DFT results

DD-RSH-CAM gives substitutional Te on the Cl site (site 2 of 3) in Cl6HfHg3S2 (P21/c, monoclinic) (1/24 substitution) (remark: doubtful) a calculated widest gap near the Fermi level of 2.293 eV.

r²SCAN+rVV10 gives Cd3Se5TeZn3 (Cm, monoclinic) a calculated widest gap near the Fermi level of 1.163 eV and a calculated gap between filled and empty levels of 1.163 eV.

HSE06 gives Mg substituting for Zn in Cd3ZnS3Te (Cm) (1 in 4) a calculated widest gap near the Fermi level of 1.275 eV and a calculated gap between filled and empty levels of 1.275 eV.

HSE06+D3(BJ) predicts that Te substituting for Se (site 1 of 2) in SeS2 (P1) (1 in 12) has a calculated widest gap near the Fermi level of 2.156 eV and a calculated gap between filled and empty levels of 2.156 eV.

r²SCAN+D3(BJ)-ATM gives substitutional Zn on the Bi site in BiLaRb2Se4 (P2/m, monoclinic) (1/4 substitution) (remark: doubtful) a calculated widest gap near the Fermi level of 1.359 eV.

HSE06 gives substitutional Bi on the Mn site in Cl4Cs2Mn (C2/m, monoclinic) (1/4 substitution) a calculated widest gap near the Fermi level of 1.882 eV, a calculated gap between filled and empty levels of 1.236 eV, a net spin moment of the cell of 4 μB and a largest spin moment on one atom of 4.557 μB.

HSEsol gives substitutional Sb on the Se site (4-fold site) in AgRbSe3 (C2/c, monoclinic) (1/18 substitution) a calculated widest gap near the Fermi level of 1.029 eV, a calculated gap between filled and empty levels of 1.029 eV, a net spin moment of the cell of 1 μB and a largest spin moment on one atom of 0.456 μB.

HISS gives a neutral S-on-Se antisite (site 2 of 4) in Sn5S6Se4 (P3m1) (45-atom cell) a calculated widest gap near the Fermi level of 1.551 eV and a calculated gap between filled and empty levels of 1.551 eV. Experimentally, undoped SnS1.2Se0.8 (alloy, P-3m1) has an optical gap of 1.71 eV (300 K, piezoreflectance).

HSE06 gives neutral interstitial Mg in MgSe2 (Pnnm, orthorhombic) (24-site supercell) a calculated widest gap near the Fermi level of 1.851 eV and a calculated gap between filled and empty levels of 1.851 eV.

HSE06 gives MgS3TeZn3 (Pm, monoclinic) a calculated widest gap near the Fermi level of 2.206 eV and a calculated gap between filled and empty levels of 2.206 eV.

r2SCAN gives a neutral S vacancy defect (site 1 of 3) in AlCdLa3S7 (P63, hexagonal) (24-site supercell) a calculated widest gap near the Fermi level of 1.498 eV and a calculated gap between filled and empty levels of 1.498 eV.

HSE06 gives HfGeO4 (I41/a) a calculated widest gap near the Fermi level of 6.177 eV and a calculated gap between filled and empty levels of 6.177 eV.

HSE06 gives Na substituting for Te in alpha-TeO2 (P41212) (25% Na) (remark: doubtful: a missing or small moment may come from starting with too little spin, or none) a calculated widest gap near the Fermi level of 1.881 eV and a calculated gap between filled and empty levels of 0.000 eV. When undoped TeO2 (P41212) is measured, the band gap is 3.58 eV (powder, 295 K, diffuse reflectance).

HSE06 gives substitutional P on the S site (site 3 of 3) in STe (P1, triclinic) (1/12 substitution) a calculated widest gap near the Fermi level of 0.795 eV and a calculated gap between filled and empty levels of 0.000 eV.

M05 predicts that Te substituting for Si in hexagonal diamond Si (P63/mmc) (1 in 72) has a calculated widest gap near the Fermi level of 0.854 eV. Experimentally, undoped Si (4-layer polytype, P63/mmc) has a band gap of 1.2 eV (optical transmission).

optB86b-vdW gives a neutral O vacancy defect (site 1 of 5) in HfO4Zr (I41md, tetragonal) (24-site supercell) a calculated widest gap near the Fermi level of 2.811 eV and a calculated gap between filled and empty levels of 1.103 eV.

HSE06 predicts that a neutral Cu interstitial defect in BH4Li phase III (48-site supercell) (remark: doubtful) has a calculated widest gap near the Fermi level of 2.981 eV and a net spin moment of the cell of 0.996 μB.

r²SCAN+rVV10 predicts that substitutional Lu on the Sr site in B2CoO6Sr2 (C2/m, monoclinic) (1/6 substitution) (remark: not the ground state) has a calculated widest gap near the Fermi level of 1.329 eV and a calculated gap between filled and empty levels of 0.000 eV. Measurements on undoped B2CoO6Sr2 (C2/m) find a band gap of 3.5 eV (powder, UV-vis diffuse reflectance).

HSE06+SOC predicts that zinc-blende CdTe (F-43m) has a calculated widest gap near the Fermi level of 1.282 eV and a calculated gap between filled and empty levels of 1.282 eV. As measured, CdTe (F-43m) has a band gap of 1.5 eV (bulk).

evGW0@r²SCAN gives wurtzite-derived BeN2Si a calculated widest gap near the Fermi level of 6.878 eV and a calculated gap between filled and empty levels of 6.878 eV.

HISS predicts that substitutional P on the O site (2-fold site) in InO4V-V (12.5% P-doped) (remark: doubtful) has a calculated widest gap near the Fermi level of 2.012 eV.

HSE06 gives MgTe7Zn6 (R3m, rhombohedral) a calculated widest gap near the Fermi level of 2.257 eV and a calculated gap between filled and empty levels of 2.257 eV.

r2SCAN predicts that Ca4MgTe5 (R-3m) has a calculated widest gap near the Fermi level of 1.981 eV and a calculated gap between filled and empty levels of 1.981 eV.

r²SCANh gives substitutional Rh on the Ir site in Ca4IrO6 (R-3c, rhombohedral) (1/4 substitution) (remark: doubtful: the cell isn't fully relaxed) a calculated widest gap near the Fermi level of 2.798 eV, a calculated gap between filled and empty levels of 0.207 eV, a net spin moment of the cell of 4 μB and a largest spin moment on one atom of 0.868 μB.